Calculated properties

* SrCaVO4 [I4mm]: revPBE calculated band gap 0.00 eV
* metallic rhodium (Rh) [Fm-3m]: DFT (PBE) density 12.16 g/cm³, mean distance to the nearest neighbour 2.708 Å, lattice constant a 3.830 Å, mean distance from the Rh site to its 12 nearest neighbours 2.708 Å [observed: density 12.4 g/cm³ (fcc, 298 K), a = 3.803 Å (fcc, 293 K)]
* Nb2Cr2CN [P4mm], -1.5% uniaxial strain along [100]: r2SCAN+rVV10 density of states within about 0.2 eV of the Fermi level 0.379 states/eV per atom
* PbZnTi4C2 [P-6m2]: DFT (r2SCAN) energy of formation -0.67 eV per atom
* AlAg [Pmmn], +2.4% biaxial strain parallel to (010), zero out-of-plane strain: DFT (PBE) density of states at the Fermi level 0.260 states/eV per atom, energy relative to the unstrained cell 10.77 meV/atom, mean in-plane stress, positive in tension 3.998 GPa
* TaSi2C2Sn [P3m1]: DFT (PBE) calculated band gap 0.00 eV
* SnZnS3 [P3m1], initial space group Cm: revPBE+D3 energy relative to the P3m1 structure 0.00 meV/atom
* fluorite CdF2 [Fm-3m]: DFT (PBEsol) calculated smallest direct gap 3.254 eV [observed: smallest direct gap 8.7 eV]
* MgSO [R3m], +1.6% biaxial strain parallel to (0001), zero out-of-plane strain: vdW-DF calculated band gap 0.00 eV
* CrAuTe2 [P-3m1]: AM05 density of states within about 0.2 eV of the Fermi level 0.358 states/eV per atom, mean Fermi velocity 5.304 10⁵ m/s, spin polarisation near the Fermi level 30.49 %, largest spin moment on one atom 3.405 μB
* CdMgSSe [R3m]: hybrid DFT (HSE06) calculated band gap 2.86 eV
* BiScY2O6 [R3]: DFT (PBEsol) mean electron mass 3.95 electron masses
* TiHf2C2O [I4/mmm]: rev-vdW-DF2+U density of states within about 0.2 eV of the Fermi level 0.312 states/eV per atom
* NbWReS6, sheet: DFT (PBEsol) ionization potential 5.75 eV
* Zn3SSe2 [I-4m2]: DFT (PBEsol) lowest optical phonon at the zone centre (negative if imaginary) 61.06 cm⁻¹
* Cr2Te2O9 [Fdd2]: PBE+U energy of formation -1.58 eV per atom
* La3NbO7 [Cmcm], +2.4% uniaxial strain along [100]: DFT (PBEsol) hole mass (harmonic mean over directions) 1.956 m_e
* CdCu2SiSe4 [I-4]: PET-MAD-S 1.6 (machine-learned potential) shear modulus (Hill average) 23.53 GPa, Young's modulus (Hill average) 62.76 GPa, elastic constant C11 82.01 GPa, elastic constant C12 51.82 GPa, elastic constant C13 53.67 GPa, elastic constant C33 82.92 GPa
* Ti2SnPb3O9 [Cmmm]: MACE-MPA-0+D3(BJ) (machine-learned potential) energy of formation -2.20 eV per atom
* Li2SbOF5 [P31], (0001) biaxial strain, ε = +0.8%: DFT (PBE) calculated band gap 2.57 eV
* InScN2 [P4/mmm]: DFT (r2SCAN) lowest optical phonon at the zone centre (negative if imaginary) 158.6 cm⁻¹, mean electronic relative permittivity 8.867
* Sn2Cs2Cl3Br3 [P4mm], +1.6% [100] uniaxial strain: DFT (PBE) calculated smallest direct gap 0.690 eV [observed: unstrained CsSnCl1.5Br1.5 (alloy, Pm-3m): band gap 2.26 eV (diffuse reflectance)]
* Bi2Ni2TiSr [R3m]: DFT-LDA (remark: doubtful) density of states within about 0.2 eV of the Fermi level 0.263 states/eV per atom
* chromous orthosilicate (Cr2SiO4) [Fddd]: PBE+U net moment 0.00 μB per atom
* Sn8Ni3Au5 [P-3m1]: PET-OMat-S (machine-learned potential) volume 21.0 Å³ per atom
* Mo2S3Te [Imm2]: DFT-LDA hole mass (harmonic mean over directions) 0.862 m_e
* 10H-carborundum [P3m1], -3.6% [0001] uniaxial strain: DFT (PBEsol) mean transverse strain 0.420 %
* K2SrV2O7 [I4/mmm]: PBE+U net moment 0.00 μB per atom
* ZnCdTe2 [P3m1]: GLLB-SC calculated band gap 1.35 eV
* L12 AuPd3, (110) biaxial strain, ε = +2%: PW91 density of states within about 0.2 eV of the Fermi level 1.336 states/eV per atom
* Ti2HfBaO7 [Imma], pressure: 12 GPa: hybrid DFT (HSE06) calculated smallest direct gap 4.218 eV
* MnVHf [Imma], -1% [001] uniaxial strain: WC density of states within about 0.2 eV of the Fermi level 0.679 states/eV per atom, energy relative to the unstrained cell 0.780 meV/atom, uniaxial stress, positive in tension -1.462 GPa